{"formula": "IrNb", "sg": "No. 123", "case": "(110) in-plane biaxial strain of -0.8%", "xc": "vdW-DF-cx", "atomic volume [Å³/atom]": 15.7, "lab value": "unstrained IrNb (P4/mmm): volume 15.66 Å³/atom (diffraction)"}
{"formula": "ClI₃RbSTa", "sg": "No. 1", "xc": "DFT (PBEsol)", "arithmetic mean of the Voigt and Reuss shear moduli [GPa]": 6.09, "Hill-averaged Young's modulus [GPa]": 14.83, "maximum zone-centre phonon frequency ω_max of the modelled cell [cm^-1]": 438.1, "Poisson's ratio (Voigt–Reuss–Hill average)": 0.216, "longitudinal acoustic velocity (polycrystalline average) [km s⁻¹]": 1.879, "polycrystalline transverse sound velocity [km s⁻¹]": 1.131}
{"formula": "Ge₂NiSrZn", "sg": "No. 107", "xc": "DFT (r2SCAN)", "phonon contribution to the basal-plane electrical resistivity at 300 K [μΩ-cm]": 23.24, "phonon-limited resistivity along the c axis at 300 K [μΩ-cm]": 28.53, "electron-phonon coupling strength λ": 0.571, "electronic mean free path ℓ at 300 K [nm]": 6.226}
{"formula": "LaAuMn2", "sg": "R3m", "xc": "DFT (PBEsol)", "remark": "not the ground state; without LO-TO splitting", "highest optical phonon frequency at Γ [cm^-1]": 230}
{"formula": "ordered Mg₀.₇₅Zn₀.₂₅O", "sg": "No. 166", "case": "-1.6% [11̄00] uniaxial strain", "xc": "DFT (PBEsol)", "ΔE vs. the undeformed cell [meV/atom]": 2.269, "applied uniaxial stress (σ > 0 for tension) [GPa]": -4.633}
{"formula": "Al₂S₄Sr", "sg": "No. 97", "case": "(110) in-plane biaxial strain of -1.6%", "xc": "hybrid DFT (HSE06)", "atomic volume [Å³/atom]": 23.2}
{"formula": "GaLaZn₃", "sg": "No. 107", "xc": "PET-OMat-S (machine-learned potential)", "arithmetic mean of the Voigt and Reuss shear moduli [GPa]": 35.73, "Hill-averaged Young's modulus [GPa]": 91.04, "elastic stiffness constant C11 [GPa]": 122.0, "elastic stiffness constant C12 [GPa]": 26.71, "elastic stiffness constant C13 [GPa]": 53.70, "elastic stiffness constant C33 [GPa]": 91.73}
{"formula": "CuF₃", "sg": "No. 182", "case": "(101̄0) in-plane biaxial strain of -3%", "xc": "optB86b-vdW", "theoretical band gap [eV]": 0.00}
{"formula": "LaMgY", "sg": "No. 107", "xc": "DFT (r2SCAN)", "atomic volume [Å³/atom]": 31.8}
{"formula": "Y2RuNiZn", "sg": "Imm2", "case": "+2% biaxial strain in the (001) plane, other dimensions held", "xc": "MACE-MPA-0 (machine-learned potential)", "ΔE vs. the undeformed cell [meV/atom]": 9.042, "average in-plane stress (σxx + σyy)/2 (tensile > 0) [GPa]": 3.547}
{"formula": "In₂SSi", "sg": "No. 122", "xc": "DFT (r2SCAN)", "maximum zone-centre phonon frequency ω_max of the modelled cell [cm^-1]": 357.3}
{"formula": "BNaO₄Zr", "sg": "No. 82", "xc": "DFT (PBEsol)", "remark": "without LO-TO splitting", "highest optical phonon frequency at Γ [cm^-1]": 920}
{"formula": "Fe₂MoRh", "sg": "No. 139", "xc": "MACE-MPA-0 (machine-learned potential)", "bulk elastic modulus [GPa]": 195}
{"formula": "Cd4SSe2Te", "sg": "P-4m2", "xc": "mBEEF", "atomic volume [Å³/atom]": 29.8}
{"formula": "GeIr₂Zn", "sg": "No. 225", "xc": "DFT (PBEsol)", "electronic DOS in a window of about ±0.2 eV centered on the Fermi energy [states/eV per atom]": 0.390, "average Fermi velocity [10⁵ m/s]": 3.783, "arithmetic mean of the Voigt and Reuss shear moduli [GPa]": 49.42, "Hill-averaged Young's modulus [GPa]": 138.9, "elastic stiffness constant C11 [GPa]": 281.3, "elastic stiffness constant C12 [GPa]": 225.6}
{"formula": "Br₆In₂NaY", "sg": "No. 146", "xc": "mTASK", "electron effective mass m* [mₑ]": 1.65}
{"formula": "BiSbV2O8", "sg": "P2", "case": "+3% biaxial strain in the (100) plane", "xc": "DFT (r2SCAN)", "distance from vanadium to the furthest atom in its first coordination sphere [Å]": 1.753, "ε⊥ (normal to the (100) plane) [%]": 0.845}
{"formula": "Hf₂Ru", "sg": "No. 123", "case": "with the lattice vectors of Ta₂Ru", "xc": "DFT (r2SCAN)", "remark": "without LO-TO splitting", "highest optical phonon frequency at Γ [cm^-1]": 243}
{"formula": "B₂IrTi₂", "sg": "No. 127", "xc": "SevenNet-0 (machine-learned potential)", "remark": "doubtful: it relaxed to a cell whose proportions differ from the given one's by over 8%", "lowest Γ-point phonon frequency excluding acoustic modes (imaginary reported as negative) [cm^-1]": 107.5}
{"formula": "OSeZr", "sg": "No. 129", "xc": "hybrid DFT (HSE06)", "theoretical minimum direct band gap [eV]": 1.320}
{"formula": "Cd₂MgS₂Te", "sg": "No. 156", "xc": "DFT (LDA)", "ΔHf [eV/atom]": -0.77}
{"formula": "O₂TeY₂", "sg": "No. 139", "case": "+0.8% [100] uniaxial strain", "xc": "hybrid DFT (HSE06)", "atomic volume [Å³/atom]": 19.1}
{"formula": "C₆La₂Rh₃Y", "sg": "No. 5", "xc": "SG4", "remark": "doubtful: it includes the strain energy of another functional's geometry", "mixing energy relative to YRhC₂ and LaRhC₂ in the Amm2 structure [meV/atom]": 14.72}
{"formula": "delta-AuSn", "sg": "No. 194", "case": "+2% [11̄00] uniaxial strain", "xc": "TM", "electronic DOS in a window of about ±0.2 eV centered on the Fermi energy [states/eV per atom]": 0.341, "average Fermi velocity [10⁵ m/s]": 11.17, "ΔE vs. the undeformed cell [meV/atom]": -0.243, "applied uniaxial stress (σ > 0 for tension) [GPa]": 0.282}